Computed values

| Crystal | Symmetry | Case | expt. | Functional | Remark | Result |
|---|---|---|---|---|---|---|
| (111) fcc Ru surface | - | d_slab = 10.9 Å | - | GGA-PBEsol | - | surface formation energy 2.8 J m⁻² |
| CrSiTe3 | R-3 | - | ordered moment = 2.86 μB (layered rhombohedral, single crystal, for Cr, 2 K, dc magnetization) | LDA | - | largest local spin magnetic moment μ_spin 3.491 μ_B |
| MgZnCd4O6 | Cm | - | - | PBE+D3 | doubtful: the cell isn't fully relaxed | ΔEf -1.4 eV atom⁻¹ |
| (0001) SnGe surface | R-3m | hydrogen-terminated film, 7.2 Å thick | - | LDA | - | excess energy per unit surface area vs. the bulk and free H2 molecules 0.291 J m⁻² |